DFT results

According to rVV10, ScGe2GaS5 in P3m1 (remark: doubtful: the gap is so narrow that the bands may be crossed or inverted) has a computed direct gap Eg,dir of 0.751 eV.

According to PBE0, 2H-I2Pb in P-3m1 ((0001) biaxial strain, ε = -1.5%) has a computed direct gap Eg,dir of 3.569 eV. As measured, unstrained I2Pb (P-3m1) has a band gap of 2.55 eV (a direct gap, at about 4 K, from the exciton series).

According to HSE06, ordered Sn0.5Si0.5C in P3m1 has a computed direct gap Eg,dir of 2.550 eV.

At the PBE0 level, Cu2S3Sc2Se in C2 shows a computed direct gap Eg,dir of 3.085 eV.

At the HSE06@PBE level, antifluorite Mg2Ge in Fm-3m shows a computed direct gap Eg,dir of 1.709 eV. Measurements on it find a smallest direct gap of 1.64 eV.

At the GGA-PBEsol level, HIK2 in P4/mmm (1 GPa) shows a computed direct gap Eg,dir of 2.897 eV.

According to TASK, Cs2GeI6 in Fm-3m (fixed Cs2SnI6 cell) has a computed direct gap Eg,dir of 0.212 eV.

According to GGA-PBE, GeHfO8Zr2 in Pmm2 has a computed direct gap Eg,dir of 1.010 eV.

At the PBE+D3(BJ) level, W3MoSe8 in Imm2 (+0.8% biaxial strain in the (010) plane) shows a computed direct gap Eg,dir of 1.223 eV.

At the PBE0 level, ordered W0.5Mo0.5Se2 in P-6m2 ((0001) biaxial strain, ε = +3%) shows a computed direct gap Eg,dir of 2.232 eV. Experiment gives unstrained W0.5Mo0.5Se2 (alloy, P63/mmc) a smallest direct gap of 1.6 eV (80 K, reflectance).

According to PBE+D3(BJ), ClCu3S3Te in R3m ((0001) biaxial strain, ε = -1.6%) has a computed direct gap Eg,dir of 0.921 eV.

According to LAK, ordered Sc0.5In0.5N in R-3m ((10-10) biaxial strain, ε = -2%) has a computed direct gap Eg,dir of 3.314 eV.

According to GLLB-SC, ordered Sn0.25Si0.75C in P3m1 ((0001) biaxial strain, ε = +3%) has a computed direct gap Eg,dir of 3.625 eV.

According to PW91, BrCd4PTe2 in Pmm2 ([100] axis strained uniaxially by +0.8%) has a computed direct gap Eg,dir of 0.348 eV.

At the rev-vdW-DF2 level, InPO3 in R3m shows a computed direct gap Eg,dir of 1.099 eV.

According to LAK, a 2D form of PPb has a computed direct gap Eg,dir of 0.894 eV.